compound, symmetry, case, functional, remark, result, expt.
Pb2ZrTiO6, P4mm, "neutral O vacancy (next to 1 Ti), 30-atom cell, from the pure elements", DFT-PBEsol, -, defect formation energy 5.08 eV, -
cubic In3GaSb4 (indium gallium antimonide), P-43m, -, PBE+D3(BJ), doubtful: it includes the strain energy of another functional's geometry, energy of mixing from InSb and GaSb in the F-43m structure 10.14 meV/atom, -
monoclinic OsCoSb4 (osmium cobalt antimonide), P2/m, "(110) surface plane, 5.6 Å thick film", DFT (LDA), -, surface energy 0.70 J/m2, -
beta-GaSe, P6_3/mmc, "two-dimensional (2D) nanosheet, 1L", PBE+D3(BJ), -, energy of formation -0.51 eV/atom, -
V-Ni compound VNi2, -, "(010) thin film, thickness ≈ 7 Å, Mo substituted for the outermost V", DFT-PBE, -, mean distance to the nearest neighbour 2.516 Å; height between the outermost atoms 5.360 Å; distance from a replaced site to the nearest atom of the rest of the film 2.522 Å, -
hexagonal Ta2NbN3 (tantalum niobium nitride), P-6, -, PET-OMat-S (machine-learned potential), -, shear modulus (Hill average) 174.6 GPa; Young's modulus (Hill average) 438.4 GPa; elastic constant C11 501.8 GPa; elastic constant C12 214.4 GPa; elastic constant C13 160.2 GPa; elastic constant C33 622.6 GPa, -
GeSSe, P3m1, "neutral S vacancy (site 2 of 2), 24-atom cell, from the pure elements", PBE+D3(BJ), -, defect formation energy 1.15 eV, -
orthorhombic GeS, Pnma, "sheet, 1 layer", rVV10, doubtful, mean electron mass 0.27 m_e, -
orthorhombic Hf3TiC4 (hafnium titanium carbide), Cmmm, "neutral Hf-on-Ti antisite defect, 32-atom simulation cell", BLYP, -, density of states within about 0.4 eV of the Fermi level 0.147 states/eV per atom, -
Zr3GeO8, I-42m, "Sc substituting for Zr (4-fold site), 1 in 6", DFT-r2SCAN, -, substitution energy 2.89 eV, -
monoclinic Sc2TaNbO8 (scandium tantalum niobium oxide), P2, -, MACE-MPA-0 (machine-learned potential), -, shear modulus (Hill average) 65.41 GPa; Young's modulus (Hill average) 173.0 GPa; highest zone-centre vibration of the computed cell 789.7 cm⁻¹; energy of mixing from ScTaO4 and ScNbO4 in the P2/c structure -0.610 meV/atom; Poisson's ratio (Hill average) 0.322; longitudinal speed of sound in a polycrystal 6.638 km/s, -
willemite-II Si3N4, I-43d, "neutral N vacancy, 28-atom cell", rSCAN, -, net spin moment of the cell 1 μB; largest spin moment on one atom 0.111 μB, -
trigonal Al2PAs (11-20), P3m1, 11.8 Å thick film, HSE06@PBE, -, electron affinity 3.62 eV, -
rhombohedral ScZnAlO4 (scandium zinc aluminum oxide), R3m, -, DFT-PBEsol, -, bulk modulus 168 GPa, -
tetragonal LaCo2Ge2 (lanthanum cobalt germanide), I4/mmm, "(100) surface plane, 4.0 Å thick film", DFT-PBEsol, doubtful, density of states within about 0.2 eV of the Fermi level 0.991 states/eV per atom, -
Ca2CuO2Br2, -, "Te substituting for Br in a sheet, 1 in 8", optB88-vdW, doubtful, work function 5.70 eV, -
orthorhombic InGaPAs, Pmm2, "neutral P-on-As antisite defect, 32-atom cell, μ_i = μ_i(pure element)", r2SCAN+D3(BJ)-ATM, doubtful: it includes the strain energy of another functional's geometry, defect formation energy -0.04 eV, -
rhombohedral SiSn, R3m, "Sb replacing Sn (site 4 of 5), 5% Sb doping", DFT-r2SCAN, -, density of states within about 0.4 eV of the Fermi level 0.114 states/eV per atom, -
NiCu, P-6m2, "(11-20) surface, 8.6 Å film", DFT-r2SCAN, -, density of states within about 0.2 eV of the Fermi level 0.725 states/eV per atom; spin polarisation near the Fermi level -58.54 %; largest spin moment on one atom 0.797 μB, -
monoclinic MgZnO2 (magnesium zinc oxide), Cm, "(010) surface plane, 8.3 Å thick film", DFT (LDA), -, calculated smallest direct gap 2.226 eV, "MgZnO2 (alloy, P63mc): band gap 4.5 eV (film)"
monoclinic SnGeSSe3, Pm, "two-dimensional (2D) nanosheet, 1L", DFT (LDA), doubtful, ionization energy 5.95 eV, -
tetragonal BaPbTi2O6 (barium lead titanium oxide), I4mm, -, DFT-PBEsol, -, volume 12.7 Å³/atom, -
CsRbB2C14, Imm2, -, DFT-PBEsol, -, mean distance from Rb to its 12 nearest neighbours 3.199 Å, -
HfZr2N3, P-3m1, -, DFT-PBEsol, -, density of states within about 0.4 eV of the Fermi level 0.308 states/eV per atom; shear modulus (Hill average) 165.8 GPa; Young's modulus (Hill average) 414.3 GPa; elastic constant C11 485.2 GPa; elastic constant C12 151.4 GPa; elastic constant C13 191.4 GPa, -